Simulation summary

Within DFT (PBE), a (0001) film of Al (about 7 Å thick, with Co for the outermost Al) is found to have a density of states N(E) averaged over approximately E_F ± 0.2 eV of 1.512 states/eV per atom and a degree of spin polarisation around E_F of -61.62 %.

Si5C3 (space group Cm) was studied in r2SCAN meta-GGA, where its density of states N(E) averaged over approximately E_F ± 0.2 eV equals 0.113 states/eV per atom.

The (100) face of NiTaSi2 (space group Pmn21, #31) (8.2 Å thin film) was studied in rev-vdW-DF2, where its density of states N(E) averaged over approximately E_F ± 0.2 eV equals 0.442 states/eV per atom.

In the lab, ZrC (Fm-3m) shows a mean surface energy of 0.9 J/m². The (001) surface of rock-salt ZrC (space group Fm-3m) (11.8 Å film) was studied in RPBE (remark: doubtful: it includes the strain energy of another functional's geometry), where its surface formation energy equals 1.4 J/m2.

Cd6Te5Se (space group Cm, #8) was studied in PET-OMat-S (machine-learned potential), where its heat of formation equals -0.5 eV per atom.

The neutral N vacancy (next to 1 Ga and 3 In) in GaInN2 (space group R3m, #160) (28-atom supercell, referenced to the pure elements) was studied in DFT-LDA (remark: doubtful: it includes the strain energy of another functional's geometry), where its formation energy equals 1.9 eV.

Within DFT (PBEsol), an isolated sheet of MoNbSe4 is found to have a vacuum work function of 5.5 eV.

Within MACE-MPA-0 (machine-learned potential), the (11-20) face of AlCo (space group R-3m, #166) (5.4 Å thin film) is found to have a surface formation energy of 1.8 J/m2.

Neutral antisite Pt on the Se sublattice in PtSeTe (space group P3m1, #156) (periodic cell with 27 atoms) was studied in DFT (PBEsol), where its average outward movement of the atoms coordinating the defect site equals -0.013 Å and its largest host-atom relaxation distance equals 0.249 Å.

The (11-20) face of TiZrC2 (space group R-3m, #166) (9.6 Å thin film) was studied in DFT (PBE), where its average distance from each atom to its closest neighbor equals 2.126 Å, its extent of the slab's atomic coordinates along the surface normal equals 7.957 Å and its min. internuclear distance equals 2.039 Å.

A neutral Se vacancy in MoVS3Se (space group P3m1) (24-atom cell, from the pure elements) was studied in DFT-LDA (remark: doubtful: it includes the strain energy of another functional's geometry), where its formation energy equals 2.8 eV.

Measurements on YAlO3 (P63/mmc) find a volume of 12.34 Å³/atom (diffraction). YAlO3 (space group R-3c) was studied in AM05, where its average volume per atom equals 10 Å³ per atom.